crystal, space group, system, theory, remark, result, experiment
rhombohedral Li2CuMn3O8, R-3m, -, LDA, -, net spin moment 0.55 μB/atom, -
FeCoB2, I-4m2, -, PET-OMat-S (machine-learned potential), -, second-order elastic constant C44 168.3 GPa; ν_H 0.269; v_L (polycrystal) 8.045 km/s; polycrystalline transverse sound velocity 4.520 km/s; Debye temperature from elastic constants 751.8 K, -
trigonal ScGa3Al2N6, P3m1, pressurized to 4 GPa, PET-OMat-S (machine-learned potential), -, V/N 11.6 Å³ per atom, -
rhombohedral InAlO3, R3c, -2% (0001) biaxial strain, LDA, -, V/N 9.7 Å³ per atom, -
monoclinic Au7Cu, C2/m, -, LDA, "doubtful: the k-mesh, or the interpolation on it, may be too coarse", electronic density of states near the Fermi level (within about 0.2 eV) 0.251 states/eV per atom, -
tetragonal gallium(III) phosphate (GaPO4), I-4, -, MACE-MPA-0 (machine-learned potential), -, V/N 16.0 Å³ per atom, "GaPO4 (P3121): volume 12.60 Å³/atom (173 K, diffraction)"
PbSiCSn, Pmm2, -, MS2, doubtful: it includes the strain energy of another functional's geometry, formation energy from the elements 0.46 eV/atom, -
trigonal Ge5Si, P3m1, -, GGA-PBEsol, -, V/N 22.4 Å³ per atom, -
SnMoSe4, P2/m, -, LDA, -, electronic density of states near the Fermi level (within about 0.2 eV) 0.553 states/eV per atom, -
cubic barium zirconium oxide, Pm-3m, -1% (110) biaxial strain, GGA-PBEsol, -, V/N 14.5 Å³ per atom, unstrained BaZrO3 (Pm-3m): volume 14.73 Å³/atom (diffraction)
trigonal PtMoSe4, P3m1, -, TPSS, doubtful, electronic density of states near the Fermi level (within about 0.2 eV) 0.227 states/eV per atom, -
cubic perovskite caesium cadmium fluoride, Pm-3m, "uniaxial strain ∥ [110]: +2%, transverse dimensions constant", PET-MAD-S 1.6+D3(BJ) (machine-learned potential), -, lowest zone-centre optic mode frequency (negative when imaginary) 77.66 1/cm, -